Simulation summary

AlNTi2 [No. 194]; vdW-DF3-opt2; volume: 13.0 Å³/atom
Cl2CuO2Sr2 [No. 139]; r2SCAN+U; volume: 17.7 Å³/atom; vs experiment: volume = 17.63 Å³/atom (diffraction)
Cr [Im-3m]; revPBE; volume: 12.1 Å³/atom; vs experiment: volume = 11.99 Å³/atom (diffraction)
IO7Sb5 [No. 14]; rVV10; volume: 19.6 Å³/atom; vs experiment: volume = 19.20 Å³/atom (diffraction)